We ran HSE06 on cubic Pb2LuTaO6 and found that its calculated Eg is 3.48 eV.
We ran r²SCAN on Mg3Mo2O9 in No. 62 (nonmagnetic calculation) and found that its calculated Eg is 3.86 eV.
We ran HSE06 on Ta3O8 in No. 26 and found that its calculated Eg is 0.00 eV.
When Cs2CaH4 in No. 139 is calculated with DD-r2SCANH with spin-orbit coupling, the calculated Eg is 5.55 eV.
When PrOS in No. 64 is calculated with HSE06 (remark: 4f levels left out), the calculated Eg is 2.41 eV.
When Ta5Si3B in No. 193 is calculated with r²SCAN, the calculated Eg is 0.00 eV.
When Rb4LaSb3O8 in No. 156 (nonmagnetic calculation) is calculated with r²SCAN, the calculated Eg is 2.75 eV.
When Ho4Pd4Ga16H in Cm (no spin) is calculated with r²SCAN (remark: 4f levels left out), the calculated Eg is 0.00 eV.
When RbCuThTe3 in No. 63 is calculated with HSE06, the calculated Eg is 1.69 eV.
When Hg2SiO4 in Fddd is calculated with HSE06, the calculated Eg is 2.96 eV.
We ran r²SCAN on Tl2HgSiTe4 in No. 121 and found that its calculated Eg is 0.86 eV.
When Zn8ZrTi7N16 in P1 is calculated with r2SCANh, the calculated Eg is 3.43 eV.
When Ti9GeO20 in C2/m is calculated with HSE06, the calculated Eg is 3.35 eV.
When CaPbAl4O8 in Imm2 is calculated with HSE06, the calculated Eg is 5.25 eV.
We ran HSE06 on YAgW2O8 in C2/m and found that its calculated Eg is 4.50 eV.
When Hg2SnSe4 in I-4 is calculated with DD-r2SCANH with spin-orbit coupling, the calculated Eg is 0.96 eV.
We ran DD-RSH-CAM with spin-orbit coupling on Ba2Zr2Si3O12 in No. 198 and found that its calculated Eg is 8.05 eV.
When IrSi7O16 in No. 5 is calculated with HSE06, the calculated Eg is 2.68 eV.
We ran r²SCAN on Zr2B in No. 140 and found that its calculated Eg is 0.00 eV.
When ZrNbSb in No. 139 is calculated with PBEsol, the calculated Eg is 0.00 eV.
When Ca2Hf7O16 in R-3 is calculated with r²SCAN, the calculated Eg is 4.91 eV.
Experimentally, BaGa2GeS6 (alloy, R3) has a band gap of 3.23 eV. When BaGa2GeS6 in P1 is calculated with DD-RSH-CAM with spin-orbit coupling, the calculated Eg is 4.46 eV.
When NaGaTe2 in I4/mcm is calculated with r2SCAN+rVV10, the calculated Eg is 0.46 eV.
When Na2Cu2ThTe4 in No. 12 is calculated with HSE06, the calculated Eg is 0.85 eV.
We ran HSE06 on Ca3SnSe4 in Pmmm and found that its calculated Eg is 1.58 eV.
Experiment gives CuIn5S8 (alloy, Fd-3m) a band gap of 1.28 eV (300 K, photoresponse edge of a surface barrier). We ran HSE06 on CuIn5S8 in F-43m and found that its calculated Eg is 1.09 eV.
When Mg7Zn16SnS24 in No. 6 is calculated with r2SCANh, the calculated Eg is 2.91 eV.
When Pb3Te2Br2 in No. 166 is calculated with HSE06, the calculated Eg is 1.73 eV.
When zvyagintsevite (Pd3Pb) is calculated with r²SCAN, the calculated Eg is 0.00 eV.
We ran HSE06 on CuSbF6 in No. 225 and found that its calculated Eg is 0.48 eV.
We ran HSE06 on LaMg2ZnP3 in No. 194 and found that its calculated Eg is 1.10 eV.
When Ag40GeSi7O32 in No. 8 is calculated with r2SCANh, the calculated Eg is 1.57 eV.